Simulation summary

formula & symmetry & case & method & remark & result & observed \\
\hline
B$_{2}$NP(100) slab & Pmn2$_{1}$, No. 31 & 10.0 Å thick & HSE06 & - & surface formation energy -0.02 J/m2 & - \\
Al$_{5}$V(10$\bar{1}$0) slab & P6$_{3}$22, No. 182 & 12.6 Å thick & r2SCAN & doubtful & total magnetic moment per atom 0.16 Bohr magnetons per atom & - \\
TaW & Fd-3m & (311) surface, 5.8 Å film & HSE06 & - & DOS near E$_{F}$ (about ±0.2 eV) 0.737 states/eV per atom & - \\
In$_{5}$CoLa & P4/mmm, No. 123 & - & optB86b-vdW & - & DOS near E$_{F}$ (about ±0.4 eV) 0.501 states/eV per atom & - \\
BaMn2Ge2 & I4/mmm & - & PBEsol & - & unit-cell edge length a 4.025 Å; cell parameter along the c axis 12.45 Å; mass per unit volume 6.464 g/cm³; average nearest-neighbor distance ⟨d$_{NN}$⟩ 2.591 Å; minimum distance between any two atoms 2.394 Å & a = 4.47, c = 10.99 Å \\
ZnHgSSe & Pm, No. 6 & neutral V$_{S}$ (next to 3 Hg and 1 Zn), 32-atom supercell, elemental reference states & PBEsol & - & formation enthalpy 1.35 eV & - \\
InPd$_{2}$(001) slab & Pnma, No. 62 & 16.5 Å thick & HSE06 & - & calculated energy band gap 0.00 eV & - \\
HfSc$_{2}$B$_{6}$ & P6/mmm, No. 191 & neutral C$_{i}$, 27-atom supercell, elemental reference states & rMS-RPBEl & doubtful: it includes the strain energy of another functional's geometry & formation enthalpy 3.71 eV & - \\
Ga$_{3}$Zn$_{7}$ & P$\bar{1}$, No. 2 & neutral Zn$_{Ga}$ (10-fold site), supercell of 30 atoms, under gallium-rich conditions & r2SCAN & - & formation enthalpy -0.18 eV & - \\
YLiS$_{2}$ & I4$_{1}$/amd, No. 141 & neutral V$_{Y}$, 32-atom supercell, elemental reference states & r2SCAN & - & formation enthalpy 10.38 eV & - \\
SnSrF$_{6}$ & R$\bar{3}$, No. 148 & Ga$_{Sn}$, substitution level 1/4 & PBEsol & - & net μ$_{spin}$ per cell 1 μ_B; maximum spin magnetic moment on a single atom 0.156 μ_B & - \\
In$_{6}$NP$_{3}$As$_{2}$ & Cm, No. 8 & neutral N$_{P}$ (site 2 of 3), 36-atom supercell, elemental reference states & LDA & doubtful: it includes the strain energy of another functional's geometry & formation enthalpy 0.76 eV & - \\
Al$_{4}$FeMn$_{3}$ & P4/mmm, No. 123 & Ni$_{Fe}$, substitution level 1/4 & MACE-MPA-0 (machine-learned potential) & - & substitutional energy -0.72 eV & - \\
Ag$_{3}$Na$_{9}$Sb$_{4}$O$_{16}$ & P2, No. 3 & - & SevenNet-0 (machine-learned potential) & - & ΔH$_{f}$ -1.44 eV per atom & - \\
Ag5Cu & P-3m1 & (11-20) surface, 8.5 Å film & r2SCAN & - & surface formation energy 1.05 J/m2 & - \\
CoTiSi & P$\bar{6}$2m, No. 189 & Cu$_{Si}$ (next to 6 Co and 3 Ti), substitution level 1/9 & PBEsol & - & unit-cell edge length a 5.941 Å; cell parameter along the c axis 3.705 Å; average distance from the dopant site to its 9 nearest neighbors 2.416 Å; change in cell volume per atom 0.148 % & - \\
stannite-type copper zinc tin selenide & - & Na$_{Sn}$, substitution level 1/4 & r2SCAN & - & substitutional energy 0.55 eV & - \\
Al$_{6}$CuIrTi & P4mm, No. 99 & neutral Ti$_{Ir}$, 36-atom supercell, elemental reference states & LDA & - & formation enthalpy 2.83 eV & - \\
SnNbZr & I4/mmm, No. 139 & - & r2SCAN+rVV10 & - & DOS near E$_{F}$ (about ±0.4 eV) 0.550 states/eV per atom & - \\
ZnRh$_{2}$Ba & R3m, No. 160 & neutral H$_{i}$, calculated in a cell of 32 atoms & r2SCAN & - & largest displacement of a host atom 0.163 Å & - \\
MoV$_{11}$ & Immm, No. 71 & - & PBEsol & - & frequency of the lowest Γ-point optical mode (negative values denote imaginary frequencies) 145.3 cm^-1 & - \\
Ta2O5 & Pmmn & - & evGW0@r2SCAN & - & calculated maximum gap around the Fermi energy 4.169 eV; calculated E$_{gap}$ (HOMO-LUMO) 4.169 eV & Ta2O5 (phase not stated): band gap 4.2 eV (300 K) \\
InCuSi$_{2}$O$_{6}$ & R3, No. 146 & - & HSE06 & - & calculated E$_{gap}$ (HOMO-LUMO) 2.113 eV & - \\
Na2MoF6 & P-31m & - & LDA & doubtful: it includes the strain energy of another functional's geometry & ΔH$_{f}$ -3.00 eV per atom & - \\